Computed values

compound, space group, system, functional, remark, result, expt.
Ca2RuO4, P21/c, "u: 5.2, double counting: following, bands: r2scan, kelvin: 600", "r2SCAN+DMFT at 600 K with U = 5.2 eV, paramagnetic, with an assumed rate for phonons", -, DMFT-calculated dc resistivity in the PM phase at 600 K 411 micro-ohm cm, -
FeAs2S4, Pnma, -, r²SCAN, -, cell volume per atom 20.9 A^3/atom, -
cubic perovskite KPaO3, -, -, "MPB, on r2SCAN with the gap of HSE06", -, minimum pitch between two waveguides at 450 nm 900 nm, -
ScVO3, Ibca, "temperature: 300, grain: 50", Boltzmann equation in the hybrid HSE06, "without scattering by spins, k-mesh untested", "average κ_L at room temperature (HSE06, BTE) 14.49 W/mK; lattice contribution to the thermal conductivity at room temperature, minimized over direction (Boltzmann equation, HSE06 hybrid functional) 13.64 W/mK; highest-to-lowest directional ratio of lattice thermal conductivity κ_l at room temperature obtained by solving the BTE with HSE06 1.10; average lattice thermal conductivity at room temperature for a grain size of 50 nm (HSE06) 6.9 W/mK", -
SrMnPF(1 1 4) surface, P4/nmm, -, r²SCAN, -, ionization potential (IP) 3.42 eV, -
Ho2Al2Ge3(3 1 1) surface, C2/m, -, r²SCAN, -, electron work function 4.00 eV, -
BaBi2Nb2O9, Fmm2, -, HSE06, -, calculated band gap 3.82 eV, "BaBi2Nb2O9 (I4/mmm): band gap = 3.2 eV (powder, UV-visible absorption)"
La4Ti5Te3O24(0 1 0) surface, P1, -, r²SCAN, -, E_surf 0.82 J m-2, -
Ni5Sn, C2/m, -, r²SCAN, the magnetic order is undecided, maximum local magnetic moment 0.50 Bohr magnetons; saturation magnetization 0.28 T; Fermi-level spin polarization magnitude 61 %; energy gain of the FM state over the most stable alternative spin configuration 3 meV per magnetic atom, -
Gd2TiO5, Pnma, -, "HSE06, on the structure from r2SCAN+U, of the electrons alone, at long wavelengths", -, refractive index anisotropy (Δn) 0.023; refraction index 1.998, -
Y3RuO7, C2221, (011) surface, r²SCAN, -, E_surf 1.05 J m-2, -
LaMn2Ni3, P6/mmm, (21-31) surface, r²SCAN, -, E_surf 1.62 J m-2, -
MnSbO4, P21/c, -, r²SCAN, -, compression modulus 209 GPa, -
NdBiO2Cl2, P4mm, -, r2SCANh, -, density 6.80 g cm⁻³; E_hull (compound itself excluded from the hull) 1 meV atom⁻¹, -
Cr4GeS8, F-43m, -, r²SCAN, -, compression modulus 63 GPa, -
MgHg2CdTe4, I-42m, temperature: 300, HSE06, -, HSE06 lattice thermal conductivity κ_lat in the c direction at room temperature from the phonon Boltzmann equation 1.05 W/mK, -
Cu3GeSe4, I-42m, -, r2SCAN+rVV10, -, transport spin polarization (negative if minority spins dominate) 0.00 %; v_F (rms) 3.79 10⁵ m/s; minimum plasma energy ħω_p over all directions 3.01 eV; ρλ figure of merit 22.0 10⁻¹⁶ Ω m²; product of bulk resistivity and mean free path along the most favourable axis 21.4 10⁻¹⁶ Ω m²; resistivity–mean free path product along the least favorable axis 23.4 10⁻¹⁶ Ω m², -
Sr2PdGa3, P6/mmm, spin-orbit: if heavy, r²SCAN, -, "r2SCAN resistivity of a square wire of width 8 nm at room temperature, including any spin-orbit correction 53.2 micro-ohm cm", -
Zr2TaGe2, P4/mbm, -, r²SCAN, -, cell volume per atom 18.4 A^3/atom, -
ScCrC2, Pmmn, -, r²SCAN, -, enthalpy of formation -0.37 eV per atom, -
zinc-blende AlAs, F-43m, temperature: 450, r2SCAN+rVV10, -, "largest principal value of the r2SCAN BTE lattice thermal conductivity tensor at 450 K 58.66 W/mK; average LTC at 450 K excluding isotope scattering, from r2SCAN Boltzmann transport calculations 58.66 W/mK; four-phonon (4ph) share of scattering among the phonons responsible for heat transport at 450 K from the Peierls–Boltzmann equation in r2SCAN 24.4 %; r2SCAN BTE mean free path Λ_50 at 50% thermal conductivity accumulation at 450 K 230.8 nm; lattice thermal conductivity κ_a at 450 K from r2SCAN BTE calculations 58.66 W/mK; b-axis κ_l at T = 450 K obtained by solving the BTE with the r²SCAN functional 58.66 W/mK", -
LaBiO2I2, Pmma, -, r2SCAN+D4, -, enthalpy of formation -2.10 eV per atom, -
Tl3ScSe3, P21/m, -, r2SCAN+rVV10, -, net magnetization 0.00 μ_B/atom, -
AlTi3N4(1 0 0) surface, Pm-3m, -, r²SCAN, -, E_surf 1.39 J m-2, -